[r²SCAN+D3] Eu3In2P4 (Pnnm): cell volume per atom = 25 Å^3/atom; vs lab value: volume = 25.59 Å³/atom (90 K, diffraction)
[B3LYP] InF3 (R-3c): cell volume per atom = 17 Å^3/atom; vs lab value: volume = 15.19 Å³/atom (diffraction)
[PBE] skutterudite iridium triantimonide: cell volume per atom = 26 Å^3/atom; vs lab value: volume = 24.76 Å³/atom (diffraction)
[PBEsol] Heusler Ni2VSn: cell volume per atom = 13 Å^3/atom; vs lab value: volume = 13.74 Å³/atom (diffraction)
[optB86b-vdW] GdIn3 (Pm-3m): cell volume per atom = 25 Å^3/atom
[BLYP] cesium thiocyanate (CsSCN) (Pnma) (remark: it relaxed far from the starting structure): cell volume per atom = 36 Å^3/atom; vs lab value: volume = 26.31 Å³/atom (diffraction)
[RPBE] LiCrGe2O6 (P21/c): cell volume per atom = 12 Å^3/atom; vs lab value: volume = 10.79 Å³/atom (295 K, diffraction)
[BLYP] BaEr2ZnO5 (Pnma): cell volume per atom = 14 Å^3/atom; vs lab value: volume = 13.72 Å³/atom (diffraction)
[r²SCAN+rVV10] Ba2ZnSi2O7 (C2/c): cell volume per atom = 15 Å^3/atom; vs lab value: volume = 14.81 Å³/atom (293 K, diffraction)
[optB88-vdW] NaVSi2O6 (C2/c): cell volume per atom = 11 Å^3/atom; vs lab value: volume = 10.70 Å³/atom (diffraction)
[MS2] NiAs-type PtPb: cell volume per atom = 22 Å^3/atom; vs lab value: volume = 21.49 Å³/atom (diffraction)
[RPBE] CeRhIn5 (P4/mmm): cell volume per atom = 25 Å^3/atom
[RPBE] antifluorite magnesium silicide: cell volume per atom = 22 Å^3/atom; vs lab value: volume = 21.22 Å³/atom (diffraction)
[r²SCAN+D3] fcc cesium: cell volume per atom = 121 Å^3/atom; vs lab value: Cs (Im-3m): volume = 111.66 Å³/atom (78 K, diffraction)
[rVV10] cubic spinel cadmium indate: cell volume per atom = 15 Å^3/atom; vs lab value: volume = 13.75 Å³/atom (diffraction)
[PBE] CsErZnSe3 (Cmcm): cell volume per atom = 31 Å^3/atom; vs lab value: volume = 29.45 Å³/atom (153 K, diffraction)